Calculated properties

Experiment gives Al0.8Sc0.2N (wurtzite, P63mc) a refractive index of 2.124 (film, at 1550 nm, in the basal plane, prism coupling). Calculations on ScAl4N5 in Immm with MGGAC yield a reflectance at 589 nm of 16.06 %, a real refractive index (589 nm) of 2.337, a 589 nm extinction coefficient of 0.000, a real refractive index (193 nm) of 2.606 and a 193 nm extinction coefficient of 0.675.

Calculations on strontium superoxide in C2/c (+3.6% shear deformation between [100] and [010]) with PBEsol yield a reflectance at 589 nm of 81.83 %, a real refractive index (589 nm) of 0.059, a 589 nm extinction coefficient of 0.418, a real refractive index (193 nm) of 1.686 and a 193 nm extinction coefficient of 0.362.

Calculations on PdPt3Sn8 in Pm-3m with r2SCAN yield a reflectance at 589 nm of 62.71 %, a 589 nm extinction coefficient of 3.943 and a 193 nm extinction coefficient of 2.361.

Calculations on MgCuSTe in P4/mmm (under 1.5 GPa) with MS-B86bl (remark: doubtful) yield a reflectance at 589 nm of 15.18 %.

Calculations on TaCoNi2 in Amm2 ((001) plane strained biaxially by -1.5%) with PBEsol yield a reflectance at 589 nm of 62.21 %, a real refractive index (589 nm) of 4.659, a 589 nm extinction coefficient of 4.159, a real refractive index (193 nm) of 1.216 and a 193 nm extinction coefficient of 2.599.

Calculations on Al6N2P3Sb in Pm with r2SCAN yield a reflectance at 589 nm of 24.84 %, a real refractive index (589 nm) of 2.947, a 589 nm extinction coefficient of 0.325, a real refractive index (193 nm) of 2.067 and a 193 nm extinction coefficient of 2.329.

Calculations on AgCu2GaS4 in Pmn21 with r2SCAN yield a reflectance at 589 nm of 3.961 %, a real refractive index (589 nm) of 1.289, a 589 nm extinction coefficient of 0.359, a real refractive index (193 nm) of 2.227 and a 193 nm extinction coefficient of 1.350.

Calculations on Nb4AlGa in Cmmm with PBEsol yield a reflectance at 589 nm of 55.91 %, a real refractive index (589 nm) of 3.845, a 589 nm extinction coefficient of 3.378, a real refractive index (193 nm) of 1.357 and a 193 nm extinction coefficient of 2.637.

Calculations on B2 TiIr (under 12 GPa) with r2SCAN yield a reflectance at 589 nm of 41.03 %, a 589 nm extinction coefficient of 1.903 and a real refractive index (193 nm) of 1.067.

With PBEsol, we obtain for CaCdCu4O6 in Pmm2 (+0.5% biaxial strain in the (001) plane) a reflectance at 589 nm of 25.97 %, a real refractive index (589 nm) of 1.896, a 589 nm extinction coefficient of 1.363, a real refractive index (193 nm) of 1.759 and a 193 nm extinction coefficient of 1.077.

Calculations on TiP-type HfAs in P63/mmc ((0001) plane strained biaxially by +3%) with mBEEF yield a reflectance at 589 nm of 47.41 %, a real refractive index (589 nm) of 2.801, a 589 nm extinction coefficient of 2.618, a real refractive index (193 nm) of 1.851 and a 193 nm extinction coefficient of 2.413.

Calculations on TaCo2Al5 in I4/mmm with r2SCAN yield a reflectance at 589 nm of 53.93 %, a real refractive index (589 nm) of 3.821, a 589 nm extinction coefficient of 3.151, a real refractive index (193 nm) of 1.726 and a 193 nm extinction coefficient of 2.663.

With r2SCAN, we obtain for Nb4GaC2P in P-6m2 a reflectance at 589 nm of 48.41 %, a real refractive index (589 nm) of 3.694, a 589 nm extinction coefficient of 2.571, a real refractive index (193 nm) of 2.255 and a 193 nm extinction coefficient of 2.408.

Calculations on Sr2ZnAg4Ga3 in P-4m2 (at the lattice parameters of Sr2MgAg4Ga3) with r2SCAN yield a reflectance at 589 nm of 75.61 %, a real refractive index (589 nm) of 1.214, a 589 nm extinction coefficient of 3.873, a real refractive index (193 nm) of 0.959 and a 193 nm extinction coefficient of 1.639.

Calculations on Ta2TiWCo8 in P-4m2 (at 6 GPa) with N12 yield a reflectance at 589 nm of 60.50 %, a real refractive index (589 nm) of 2.992, a 589 nm extinction coefficient of 3.790, a real refractive index (193 nm) of 0.950 and a 193 nm extinction coefficient of 2.480.

With SG4, we obtain for CaYPd4Si2P2 in P4mm (+2% uniaxial strain along [110]) a reflectance at 589 nm of 47.06 %, a real refractive index (589 nm) of 2.672, a 589 nm extinction coefficient of 2.589, a real refractive index (193 nm) of 1.886 and a 193 nm extinction coefficient of 1.771.